Calculated properties

Q: What does HSE06 hybrid DFT give for hexagonal WC in P-6m2?
A: The DOS near EF (about ±0.2 eV) is 0.088 states/eV per atom, the G_VRH is 323.0 GPa, the isotropic Young's modulus in the Voigt–Reuss–Hill (VRH) scheme is 773.6 GPa, the C11 is 789.6 GPa, the C12 is 249.0 GPa and the C13 is 176.9 GPa.
Experiment gives it a shear modulus of 304 GPa (polycrystal, ultrasonic velocities to 14 GPa), a Young's modulus of 669 GPa (hexagonal), a C11 of 720 GPa (single crystal, ultrasonic pulse-echo), a C12 of 254 GPa (single crystal, ultrasonic pulse-echo) and a C13 of 267 GPa (single crystal).

Task: estimate the LAK result for Al4CoIrRh2 in R-3m.
Answer: DOS near EF (about ±0.2 eV) 0.346 states/eV per atom